Simulation summary

Cd3Zn2Se2Te3 (space group Imm2), (100) surface, 8.7 Å film
functional: DFT (r2SCAN)
theoretical smallest direct gap: 1.736 eV

In3GaSe3S (space group Pm), sheet, 2 layers
functional: r²SCAN+D4
theoretical smallest direct gap: 1.628 eV

PbSnSSe (space group P21/m), (010) slab, film thickness 4.2 Å
functional: DFT (LDA)
theoretical smallest direct gap: 1.400 eV

InSbSe3 (space group Cmc21)
functional: r²SCAN+D3(BJ)
theoretical smallest direct gap: 1.149 eV
measured: InSbSe3 (Pnma): band gap = 0.92 eV (optical measurement)

CaHfO3 (space group R-3), (11-20) slab, film thickness 5.5 Å
functional: hybrid DFT (HSE06)
theoretical smallest direct gap: 5.100 eV

LaSeO3F (space group P-1), (010) slab, film thickness 13.4 Å
functional: HSEsol
theoretical smallest direct gap: 5.672 eV

ScNbCo2Sb2 (space group Pmn21)
functional: hybrid DFT (HSE06)
theoretical smallest direct gap: 1.300 eV

ordered Ca2NCl0.5I0.5 (space group R-3m)
functional: HSE12s
theoretical smallest direct gap: 3.566 eV

HgZnS2 (space group R3m), (11-20) surface, 7.9 Å film
functional: mBEEF
theoretical smallest direct gap: 1.831 eV

MgAs2O6 (space group P-31m)
functional: PBEsol+D3(BJ)
theoretical smallest direct gap: 3.577 eV

SnZnS2 (space group Cm), ultrathin sheet, 2-layer
functional: HSE06+D3
theoretical smallest direct gap: 2.977 eV

RbPbTlBr6 (space group P312), (11-20) slab, film thickness 7.5 Å
functional: DFT-PBEsol
theoretical smallest direct gap: 1.897 eV

Ga2BAs2Sb (space group Imm2), (100) slab, film thickness 7.8 Å
functional: hybrid DFT (HSE06)
theoretical smallest direct gap: 1.202 eV

Li2PbO3 (space group C2/c), (010) slab, film thickness 13.9 Å
functional: hybrid DFT (HSE06)
theoretical smallest direct gap: 2.638 eV

Na6OTe2 (space group P-3m1), (10-10) surface, 11.8 Å film
functional: hybrid DFT (HSE06)
theoretical smallest direct gap: 2.129 eV

AgIn2SbTe2 (space group Cmc21)
functional: hybrid DFT (HSE06)
theoretical smallest direct gap: 0.525 eV
orientationally averaged effective hole mass (harmonic average): 0.757 mₑ

MoSeTe (space group Imm2), ultrathin sheet, 2-layer
functional: HISS
theoretical smallest direct gap: 1.576 eV

Zr2TiO6 (space group P42/mnm), (100) slab, film thickness 7.1 Å
functional: hybrid DFT (HSE06)
theoretical smallest direct gap: 4.519 eV

Na2TiTeO6 (space group R-3), (11-20) slab, film thickness 10.8 Å
functional: HISS
theoretical smallest direct gap: 4.623 eV

PoGa2Se4 (space group I4/m), (100) surface, 7.5 Å film
functional: DFT (LDA)
theoretical smallest direct gap: 1.347 eV

LaNiBi (space group F-43m), (110) surface, 11.7 Å film
functional: HSEsol
theoretical smallest direct gap: 0.422 eV

Mg5ZnO6 (space group P-4m2)
functional: DFT (LDA)
theoretical smallest direct gap: 2.452 eV

ordered HgS0.6Se0.4 (space group C2), (100) slab, film thickness 9.5 Å
functional: HISS+SOC
theoretical smallest direct gap: 2.362 eV

GaTaO4 (space group Pna21), (010) slab, film thickness 9.3 Å
functional: HSE12
theoretical smallest direct gap: 5.407 eV

SiS2, (010) film, about 12 Å thick, with Te for the outermost S
functional: HISS
theoretical smallest direct gap: 2.937 eV

FrTl2Cl3 (space group I4/mmm), (100) slab, film thickness 9.4 Å
functional: N12-SX
theoretical smallest direct gap: 4.410 eV

ordered Si0.5Ge0.25Sn0.25 (space group Fmm2), (100) slab, film thickness: 12.1 Å, termination: H
functional: HISS
theoretical smallest direct gap: 1.721 eV

Bi2Sb4S3Te6 (space group Cm), ultrathin sheet, 2-layer
functional: r²SCAN+D3(BJ)
theoretical smallest direct gap: 0.655 eV

Na3Ca2BiO6 (space group Fddd)
functional: OFR2
theoretical smallest direct gap: 2.105 eV

tetragonal BaO2, (100) slab, film thickness 3.8 Å
functional: DFT (LDA)
theoretical smallest direct gap: 3.237 eV

BiSeBr (space group P3m1), ultrathin sheet, 2-layer
functional: sX-LDA
theoretical smallest direct gap: 1.853 eV
orientationally averaged effective hole mass (harmonic average): 1.156 mₑ
measured: BiSeBr (Pnma): smallest direct gap = 1.54 eV (film, room-temperature photoluminescence peak)

MgSbSe2Br (space group C2/m), (100) slab, film thickness 13.0 Å
functional: HISS+SOC
theoretical smallest direct gap: 1.913 eV